Computed values

| Compound | Symmetry | Case | Method | Remark | Result | measured |
|---|---|---|---|---|---|---|
| SrClI | #129 | using the SrBrI cell parameters | evGW0@r²SCAN | - | calculated band gap 6.21 eV | - |
| ZrAg<sub>5</sub> intermetallic | #65 | - | PET-OMat-S (machine-learned potential) | - | volume 18.6 A^3/atom | - |
| MgCdZn<sub>2</sub>Se<sub>4</sub> (magnesium cadmium zinc selenide) | #38 | - | WC | - | calculated band gap 1.08 eV | - |
| NiAuBi<sub>2</sub> intermetallic | #164 | - | LDA | doubtful: differences from other cells or methods may come from unequal k-meshes, smearings or other settings | frequency of the lowest Γ-point optical mode (negative values denote imaginary frequencies) 82.00 cm-1 | - |
| LiAsF<sub>6</sub> | #148 | - | r²SCAN | - | calculated smallest valence-to-conduction band gap at the same k-point 6.562 eV | - |
| SiP | I4mm | on the lattice of GeP | mBEEF | - | calculated band gap 0.00 eV | unstrained SiP (Cmc21): band gap = 1.71 eV |
| MoAu<sub>5</sub> intermetallic | #65 | - | r²SCAN | not the ground state | D<sub>calc</sub> 17.00 g/cm³; average nearest-neighbour interatomic distance 2.845 Å; lattice parameter along the a axis 4.288 Å; lattice constant b 12.14 Å; c-axis lattice parameter 4.055 Å; mean distance d<sub>avg</sub> of the 12 nearest atoms from the Mo site 2.908 Å | - |
| InAl4P3Bi2 | R3m | - | HSE06 | - | calculated smallest valence-to-conduction band gap at the same k-point 0.368 eV; harmonic mean of the directional hole effective masses 0.141 m₀ | - |
| Ti<sub>3</sub>Au<sub>2</sub>NiInAl<sub>2</sub> | #38 | - | optPBE-vdW | - | ΔH<sub>f</sub> -0.43 eV atom⁻¹ | - |
| TaCu<sub>2</sub>Al intermetallic | #99 | - | PBEsol | - | ΔH<sub>f</sub> -0.13 eV atom⁻¹ | - |
| AlN (aluminum nitride) | #136 | (110)-plane biaxial strain: +2% | r²SCAN | without LO-TO splitting | top zone-centre optical mode 806 cm-1 | AlN (F-43m): highest zone-centre phonon = 646 cm⁻¹ (film, infrared spectroscopic ellipsometry) |
| Ga3NPSb | P3m1 | +2.25% shear strain between [0001] and [11-20] | HSE06 | - | calculated band gap 0.00 eV | - |
| LaY<sub>2</sub>Ga intermetallic | #123 | - | r²SCAN+D3(BJ)-ATM | - | volume 28.6 A^3/atom | - |
| Ag<sub>5</sub>Cu intermetallic | #47 | - | SG4 | - | volume 15.8 A^3/atom | - |
| LiSiNO | #160 | - | LDA | doubtful: it includes the strain energy of another functional's geometry | ΔH<sub>f</sub> -2.11 eV atom⁻¹ | - |
| BeCdSe<sub>2</sub> (beryllium cadmium selenide) | #122 | - | HSE06 | - | calculated smallest valence-to-conduction band gap at the same k-point 2.800 eV | - |
| Li<sub>2</sub>HgI<sub>4</sub> (lithium mercury iodide) | #111 | - | LDA | - | Debye temperature (elastic) 113.4 K | - |
| Al<sub>3</sub>As<sub>2</sub>Sb | #156 | at p = 2 GPa | B3LYP | - | calculated smallest valence-to-conduction band gap at the same k-point 1.710 eV | - |
| Ti2CuPdAl2 | C2/m | on the lattice of Zr2CuPdAl2 | r²SCAN | - | density of states N(E) averaged over approximately E<sub>F</sub> ± 0.2 eV 0.606 states/eV per atom; spin polarization near E<sub>F</sub> 8.92 %; maximum local spin moment 1.230 μ_B | - |
| pyrite-type MgO<sub>2</sub> | - | - | PBEsol+D3 | - | frequency of the lowest Γ-point optical mode (negative values denote imaginary frequencies) 210.5 cm-1 | - |
| MgLi<sub>5</sub> intermetallic | #189 | using the MgSn<sub>5</sub> cell parameters | WC | - | density of states N(E) averaged over approximately E<sub>F</sub> ± 0.2 eV 0.516 states/eV per atom | - |
| IrPt | R-3m | on the lattice of IrRh | LDA | - | density of states N(E) averaged over approximately E<sub>F</sub> ± 0.2 eV 1.220 states/eV per atom; average v<sub>F</sub> 5.269 10⁵ m/s; orientationally averaged unscreened plasma frequency 9.062 eV; free-carrier plasma energy in the ab plane 8.877 eV; c-axis Drude plasma frequency 9.421 eV; directionally averaged resistivity–mean free path product 3.982 10⁻¹⁶ Ω m² | - |
| Ti<sub>5</sub>NbC<sub>2</sub>N<sub>4</sub> | #38 | - | MACE-MPA-0 (machine-learned potential) | - | ΔH<sub>f</sub> -0.99 eV atom⁻¹ | - |
| Ba<sub>2</sub>MnCo<sub>3</sub>Sb<sub>4</sub> (barium manganese cobalt antimonide) | #21 | - | r²SCAN | doubtful: it relaxed to a cell whose proportions differ from the given one's by over 8% | net magnetic moment μ 0.85 μB per atom | - |
| CsPN2 | Fd-3m | - | LDA | without LO-TO splitting | top zone-centre optical mode 1197 cm-1 | - |
| 1T-HfS<sub>2</sub> | #164 | at p = 2 GPa | r²SCAN+D3(BJ) | without LO-TO splitting | top zone-centre optical mode 348 cm-1 | HfS2 (1T, P-3m1) at ambient pressure: highest zone-centre phonon = 337.4 cm⁻¹ (single crystal, 300 K, Raman scattering) |
| Bi2AlGaO6 | Cm | - | HSE06 | - | D<sub>calc</sub> 8.063 g/cm³; average nearest-neighbour interatomic distance 1.917 Å; lattice parameter along the a axis 10.45 Å; lattice constant b 5.182 Å; c-axis lattice parameter 5.207 Å; β (conventional cell) 116.9 deg | - |
| YAgSe2 | P3m1 | - | PET-OMAD-S (machine-learned potential) | without LO-TO splitting | top zone-centre optical mode 207 cm-1 | - |
| MgAl4As4Se | R3m | - | PBEsol | without LO-TO splitting | top zone-centre optical mode 378 cm-1 | - |
| AlInF<sub>4</sub> (aluminum indium fluoride) | #15 | - | HSE03+SOC | - | calculated band gap 3.18 eV | - |
| TiPt2 | I4/mmm | - | r²SCAN+D3(BJ)+SOC | - | calculated band gap 0.00 eV | - |
| Sb<sub>4</sub>Se<sub>3</sub> | #166 | uniaxial strain ∥ [1-100]: -1% | r²SCAN+D3(BJ) | - | lattice parameter along the a axis 4.087 Å; c-axis lattice parameter 40.88 Å; D<sub>calc</sub> 6.062 g/cm³; average nearest-neighbour interatomic distance 2.842 Å; shortest Se–neighbor distance in the first coordination shell 2.801 Å; largest Se–ligand distance in the first coordination shell 2.992 Å | - |